Simulation summary

GFN1-xTB (tight binding) gives SnGe in F-43m (remark: without LO-TO splitting) a highest Γ-point phonon frequency of 226 cm-1.
PET-OMAD-S (machine-learned potential) gives K2WO4 in C2/m (+0.8% biaxial strain in the (001) plane) (remark: without LO-TO splitting) a highest Γ-point phonon frequency of 914 cm-1. In experiments on unstrained K2WO4 (C2/m), the highest zone-centre phonon is 927 cm⁻¹ (powder, Raman spectroscopy).
PET-MAD-S 1.6 (machine-learned potential) predicts that SnInSc in No. 216 (remark: without LO-TO splitting) has a highest Γ-point phonon frequency of 168 cm-1.
SevenNet-l3i5+D3(BJ) (machine-learned potential) predicts that AlScLa$_2$O$_6$ in No. 148 (remark: without LO-TO splitting) has a highest Γ-point phonon frequency of 718 cm-1.